formula; symmetry; system; functional; remark; result; expt.
Zr5Cu3; P4/mmm; -; MS-PBEl; -; density of states within about 0.2 eV of the Fermi level 0.815 states/eV per atom; -
AgCu2; #63; +3% shear strain between [100] and [010]; GGA-PBEsol; -; "density of states within about 0.2 eV of the Fermi level 0.307 states/eV per atom; energy relative to the unstrained cell 2.510 meV/atom; shear stress 2.012 GPa"; -
Ni3Pb4Pt2; #156; -2.25% biaxial strain in the (0001) plane; LDA; -; density of states within about 0.2 eV of the Fermi level 0.542 states/eV per atom; -
CuNpOSb; #129; +5.4% shear strain between [110] and [001]; GGA-PBEsol; -; "density of states within about 0.2 eV of the Fermi level 1.522 states/eV per atom; spin polarisation near the Fermi level 87.46 %; largest spin moment on one atom 3.432 μB; energy relative to the unstrained cell 8.285 meV/atom; shear stress 2.939 GPa"; -
ScTa2In4; I4/mmm; -; GGA-PBEsol; -; density of states within about 0.2 eV of the Fermi level 0.486 states/eV per atom; -
CuAl2-type AgIn2; -; +1% uniaxial strain along [110]; HSE; -; density of states within about 0.2 eV of the Fermi level 0.327 states/eV per atom; -
Gd3Pb7; #65; -; HSE; -; "density of states within about 0.2 eV of the Fermi level 0.382 states/eV per atom; spin polarisation near the Fermi level -0.43 %; largest spin moment on one atom 7.185 μB"; -
Co2RuSc4Zn; #166; -; WC; -; density of states within about 0.2 eV of the Fermi level 0.609 states/eV per atom; -
AlCr2Ru3; #123; -; optB88-vdW+SOC; -; "density of states within about 0.2 eV of the Fermi level 0.936 states/eV per atom; largest spin moment on one atom 1.450 μB; largest orbital moment on one atom, in size 0.022 μB"; -
Ni3Pd3Pt2; #160; at 8 GPa; GGA-PBEsol; -; "density of states within about 0.2 eV of the Fermi level 1.536 states/eV per atom; spin polarisation near the Fermi level -52.38 %; largest spin moment on one atom 0.816 μB"; -
cubic perovskite FeO3Sr; -; -; r²SCAN; -; "density of states within about 0.2 eV of the Fermi level 0.158 states/eV per atom; spin polarisation near the Fermi level 17.25 %; largest spin moment on one atom 3.327 μB"; ordered moment 2.96 μB (for Fe, at 2 K, by neutron diffraction, on a single crystal)
In2KO2Tl; #8; at 2 GPa; MGGAC; -; density of states within about 0.2 eV of the Fermi level 0.087 states/eV per atom; -
PtRh2Sc3; #123; -1% biaxial strain in the (001) plane; LDA; doubtful: the k-mesh, or the interpolation on it, may be too coarse; "density of states within about 0.2 eV of the Fermi level 0.450 states/eV per atom; energy relative to the unstrained cell 2.571 meV/atom; mean in-plane stress, positive in tension -2.422 GPa"; -
Ba2InPSb; #11; at 1 GPa; v2-sregTM; -; density of states within about 0.2 eV of the Fermi level 0.472 states/eV per atom; -
Ag3Cu2NiBi2; R3m; -; LDA; -; density of states within about 0.2 eV of the Fermi level 0.310 states/eV per atom; -
Ge2Y; #63; on the lattice of YSi2; SCAN; -; density of states within about 0.2 eV of the Fermi level 0.394 states/eV per atom; -
AsB3N2; #42; on the lattice of B3N2P; r2SCAN+D4; -; density of states within about 0.2 eV of the Fermi level 0.103 states/eV per atom; -
AsBiLaLu; #160; on the lattice of LaLuSbBi; r²SCAN; -; density of states within about 0.2 eV of the Fermi level 0.091 states/eV per atom; -
FeNiPd2; #10; at 4 GPa; WC; -; "density of states within about 0.2 eV of the Fermi level 0.957 states/eV per atom; mean Fermi velocity 3.077 10⁵ m/s; spin polarisation near the Fermi level -69.43 %; largest spin moment on one atom 3.059 μB"; -
CGaTa2 MAX phase; -; -; LDA; -; density of states within about 0.2 eV of the Fermi level 0.392 states/eV per atom; -
Co2RbSe2; #139; -; GGA-PBEsol; -; "density of states within about 0.2 eV of the Fermi level 0.812 states/eV per atom; spin polarisation near the Fermi level 34.32 %; largest spin moment on one atom 0.783 μB; magnetocrystalline anisotropy (positive for an easy axis) -0.216 meV/atom; magnetocrystalline anisotropy per volume (positive for an easy axis) -1.746 MJ/m³; orbital moment of the most magnetic element 0.019 μB"; ordered moment 0.59 μB (single crystal, for Co, SQUID-VSM magnetisation)
Au2Ti; #139; -; SOGGA; -; "density of states within about 0.2 eV of the Fermi level 0.614 states/eV per atom; mean Fermi velocity 2.010 10⁵ m/s; spin polarisation near the Fermi level 26.86 %; largest spin moment on one atom 0.210 μB"; -
BiTiZr; #129; -; optB86b-vdW+U+SOC; -; density of states within about 0.2 eV of the Fermi level 1.352 states/eV per atom; -
Si6V2W; #21; +2% uniaxial strain along [001], other dimensions held; LDA; -; density of states within about 0.2 eV of the Fermi level 0.514 states/eV per atom; -
Se2Te2WZr; #164; -; LDA; -; density of states within about 0.2 eV of the Fermi level 0.495 states/eV per atom; -
CoMoRu3Ti3; #99; -; HSEsol; -; "density of states within about 0.2 eV of the Fermi level 0.287 states/eV per atom; spin polarisation near the Fermi level 11.19 %; largest spin moment on one atom 1.948 μB"; -
CoGeMn2; #216; at 12 GPa; GGA-PBEsol; -; "density of states within about 0.2 eV of the Fermi level 0.807 states/eV per atom; mean Fermi velocity 1.283 10⁵ m/s; spin polarisation near the Fermi level 97.55 %; largest spin moment on one atom 2.461 μB"; -
Co2Ni2Pt3; #107; -; HSE; -; "density of states within about 0.2 eV of the Fermi level 0.365 states/eV per atom; spin polarisation near the Fermi level -34.32 %; largest spin moment on one atom 2.370 μB"; -
UGe2; Cmmm; +1.5% biaxial strain in the (100) plane; HSE; -; "density of states within about 0.2 eV of the Fermi level 0.423 states/eV per atom; spin polarisation near the Fermi level 1.10 %; largest spin moment on one atom 1.786 μB"; unstrained UGe2 (orthorhombic, Cmmm): ordered moment 1.48 μB (for U)
AgAu2CuSn2; #71; -; GGA-PBEsol; -; density of states within about 0.2 eV of the Fermi level 0.329 states/eV per atom; -
HgPb2STe2; #139; at 4.5 GPa; r²SCAN; -; density of states within about 0.2 eV of the Fermi level 0.084 states/eV per atom; -
CeOPPt; #129; -; PBEsol+SOC; -; density of states within about 0.2 eV of the Fermi level 1.173 states/eV per atom; -